* HfTi₂Nb₂N₅ (R3m, No. 160), -2% uniaxial strain along [0001]: MACE-MPA-0 (machine-learned potential) volume 10 Å³/atom
* anti-Ruddlesden-Popper Ba4Sb2O (I4/mmm): PBEsol volume 36 Å³/atom; vs lab value: volume 33.55 Å³/atom (diffraction)
* YScGa₂N₄ (Cm, No. 8): PBE volume 12 Å³/atom
* Ni₂InBi (Pmn2₁, No. 31), +1.2% uniaxial strain along [010]: PET-OMat-S (machine-learned potential) volume 18 Å³/atom
* boron nitride (BN) (P-6m2, No. 187): rev-vdW-DF2 volume 9 Å³/atom; vs lab value: BN (F-43m): volume 5.91 Å³/atom (diffraction)
* CdVO₃ (Cmcm, No. 63), started as Cmcm: LDA volume 16 Å³/atom; vs lab value: CdVO3 (Pnma): volume 13.39 Å³/atom (diffraction)
* cubic perovskite lead titanium oxide: PET-OMat-S (machine-learned potential) volume 13 Å³/atom; vs lab value: PbTiO3 (P4mm): volume 12.62 Å³/atom (298 K, diffraction)
* MgTiH₃ (Cmcm, No. 63): PBEsol volume 9 Å³/atom
* VNb₂GeSi₅ (I4mm, No. 107): LDA volume 14 Å³/atom
* ilmenite-type zinc metasilicate (R-3, No. 148), -0.75% uniaxial strain along [1-100]: PBE volume 9 Å³/atom; vs lab value: unstrained ZnSiO3 (C2/c): volume 11.05 Å³/atom (diffraction)
* MnPtGa (F-43m, No. 216): PET-OMat-S (machine-learned potential) (remark: not the ground state) volume 18 Å³/atom; vs lab value: MnPtGa (P63/mmc): volume 15.08 Å³/atom (diffraction)
* 15R-zinc(II) sulfide, -3% biaxial strain in the (0001) plane: Stillinger-Weber (force field) volume 19 Å³/atom; vs lab value: unstrained ZnS (15-layer polytype, R3m): volume 19.85 Å³/atom (diffraction)
* Y₃Ga₈ (Immm, No. 71): r2SCAN+rVV10 volume 20 Å³/atom
* YRu₃SnSi (P-6m2, No. 187), +2.4% biaxial strain in the (0001) plane: PET-OMat-S (machine-learned potential) volume 19 Å³/atom
* Sr₂NbZrO₆ (P4/mmm, No. 123), at 15 GPa: PBEsol volume 13 Å³/atom
* In₃Ga₃PSb₅ (Cm, No. 8): PBE volume 31 Å³/atom
* SnCSi₂O₈ (C2, No. 5): PBE volume 13 Å³/atom
* InAlO₃ (R3m, No. 160), -2% biaxial strain in the (11-20) plane: AM05 volume 11 Å³/atom
* TiTaCo2Si2 (Pmn21), +1% uniaxial strain along [001]: MACE-MPA-0 (machine-learned potential) volume 13 Å³/atom
* GaAl2BP4 (Pm), -2% biaxial strain in the (001) plane: PBE volume 18 Å³/atom
* Al2PAs (P3m1): PBEsol volume 22 Å³/atom
* GeSi₃C₃Sn (P3m1, No. 156), at 3 GPa: GFN1-xTB (tight binding) volume 14 Å³/atom
* BaSrTi2O6 (P4mm): r2SCAN+rVV10 volume 12 Å³/atom
* MgZnF₄ (Cmmm, No. 65), -0.75% biaxial strain in the (001) plane: LDA volume 11 Å³/atom
* YbSi (Cmcm, No. 63), +3% biaxial strain in the (100) plane: PET-OMat-S (machine-learned potential) volume 21 Å³/atom
* Sc₂YN₃ (P-3m1, No. 164): SevenNet-l3i5 (machine-learned potential) volume 13 Å³/atom
* cadmium(II) sulfide (CdS) (P6₃mc, No. 186), at 0.5 GPa: LDA volume 24 Å³/atom; vs lab value: CdS (F-43m) at ambient pressure: volume 24.81 Å³/atom (diffraction)
* Hf₃SnO₈ (Pmm2, No. 25): PBEsol volume 11 Å³/atom
* orthorhombic silver(I) sulfate, -2% biaxial strain in the (100) plane: PET-OMAD-S+D3(BJ) (machine-learned potential) volume 13 Å³/atom; vs lab value: unstrained Ag2SO4 (Fddd): volume 13.40 Å³/atom (diffraction)
* BaLaAuSi3 (Amm2): r2SCAN volume 24 Å³/atom
* Sr₂SbTaO₆ (P4/mmm, No. 123), at 8 GPa: PBE volume 14 Å³/atom
* Sn₂Si₃ (Cm, No. 8): PET-MAD-S 1.6 (machine-learned potential) volume 26 Å³/atom